DFT results

As measured, Dy2ZnS4 (orthorhombic) has a band gap of 3.1 eV. Within DFT-HSE06, Dy₂ZnS₄ (No. 62) (remark: 4f levels left out) is found to have a calculated band gap of 3.29 eV.
La₂CF (No. 166) was studied in DFT-r2SCAN, where its density equals 6.54 g/cm³, its energy above competing phases equals 4 meV/atom, its cohesive energy equals 5.76 eV/atom and its states at Fermi level equals 0.37 per eV per atom.
AgBe₂AlTe₄ (No. 121) was studied in Boltzmann equation in r2SCAN+rVV10, where its share of the lattice thermal conductivity that is tunnelling between modes at 300 K by the Boltzmann equation in r2SCAN equals 1.03 %, its ratio of the best direction's lattice thermal conductivity to the worst's at 300 K by the Boltzmann equation in r2SCAN equals 1.23, its lattice thermal conductivity in its worst direction at 300 K by the Boltzmann equation in r2SCAN equals 5.86 W/(m K), its mean width of the phonons, as a share of their frequency, at 300 K by the Boltzmann equation in r2SCAN equals 0.92 % and its mean lattice thermal conductivity at 300 K by the Boltzmann equation in r2SCAN equals 6.75 W/(m K).
Within DFT-HSE06, Zn₄OTe₃ (No. 215) is found to have a calculated least direct gap of 0.30 eV, a calculated band gap with spin-orbit coupling of 0.11 eV, a density of 5.78 g/cm³ and an energy above competing phases of 216 meV/atom.
ScPdSn (No. 190) was studied in the Boltzmann equation for a metal (on r2SCAN's electron-phonon coupling, with PBEsol's spin-orbit correction), where its mean free path of electrons at 300 K in r2SCAN, with any correction for spin-orbit coupling equals 3.5 nm, its phonon-limited resistivity at 300 K equals 124.79 μΩ cm, its resistivity at 300 K of a square wire 8 nm wide in r2SCAN, with any correction for spin-orbit coupling equals 71.0 μΩ cm, its Drude lifetime of the electrons at 300 K in r2SCAN, with any correction for spin-orbit coupling equals 11.0 fs, its ratio of the highest to the lowest resistivity by direction in r2SCAN, with any correction for spin-orbit coupling equals 4.20 and its phonon-limited resistivity at 300 K along the best direction in r2SCAN, with any correction for spin-orbit coupling equals 61.40 μΩ cm.
Sr₂BiO₄ (No. 55) was studied in DFT-r2SCAN, where its volume equals 16.2 Å³/atom.
Within DFT-r2SCAN, Hf₂ZrSi₂ (No. 127) is found to have a density of 9.21 g/cm³, an energy above competing phases of 23 meV/atom, a cohesive energy of 6.40 eV/atom and a states at Fermi level of 0.68 per eV per atom.
Mg2HgSe3 (Cmc21) (temperature: 300) was studied in Boltzmann equation in r2SCAN, where its mean lattice thermal conductivity in r2SCAN at 300 K equals 1.47 W/(m K), its lattice thermal conductivity in its worst direction at 300 K by the Boltzmann equation in r2SCAN equals 1.28 W/(m K), its ratio of the best direction's lattice thermal conductivity to the worst's at 300 K by the Boltzmann equation in r2SCAN equals 1.43, its mean width of the phonons, as a share of their frequency, at 300 K by the Boltzmann equation in r2SCAN equals 2.63 % and its share of the lattice thermal conductivity that is tunnelling between modes at 300 K by the Boltzmann equation in r2SCAN equals 7.60 %.
Within r2SCAN+rVV10, Li2CdGeTe4 (I-42m) is found to have an energy of formation of -0.58 eV/atom.
Within G₀W₀@r2SCAN (with r2SCAN's spin-orbit coupling added), Ge₇Si₉ (No. 1) is found to have a calculated least direct gap by G0W0 with spin-orbit coupling of 1.33 eV and a calculated excess of the least direct gap over the band gap by G0W0 with spin-orbit coupling of 0.17 eV.
The (130) surface of Sr2F5 (Ibam) was studied in DFT-r2SCAN, where its surface energy equals 0.52 J/m2.
MgPd₂In₂ (No. 164) was studied in r2SCAN, from the optical spectrum, where its plasma energy of the free electrons equals 6.54 eV.
Within AMSET without the carriers' screening of phonons (r2SCAN's bands fitted to HSE06's, with spin-orbit coupling), CsSnSe₃ (No. 2) is found to have a mobility of holes at 900 K by AMSET of 1 cm²/(V s), a peak power factor with holes at 900 K by AMSET of 1.9 μW/(cm K²), a Seebeck coefficient with 10¹⁹ holes per cm³ at 900 K by AMSET of 566 μV/K, a peak figure of merit with holes at 900 K for an assumed lattice of 0.16, a mobility of holes at 900 K by AMSET along the second-best axis of 1 cm²/(V s) and a rate at which polar phonons scatter holes in the pure crystal at 900 K of 1019.5 per ps.
Sc₃ZnC (No. 221) was studied in DFT-r2SCAN, where its bulk modulus equals 100 GPa.
Mn3(SeO3)4 (P-1) was studied in r2SCAN+U+rVV10 (remark: the magnetic order is undecided), where its largest atomic moment equals 4.17 μB, its magnetisation equals 0.57 T and its lead of parallel spins over the best other order equals 0.0 meV per magnetic atom.
Experiment gives VP (P63/mmc) a volume of 13.62 Å³/atom (diffraction). Within DFT-r2SCAN, NiAs-type vanadium monophosphide is found to have a volume of 14.0 Å³/atom.